Computed values

Formula & Space group & System & Method & Computed band gap [eV] & observed \\
\hline
orthorhombic Ga$_2$AlN$_3$ & #36 & -1.6% biaxial strain in the (001) plane & GLLB-SC & 4.3 & Ga2AlN3 (alloy, P63mc): band gap = 4.09 eV (film, photoluminescence peak) \\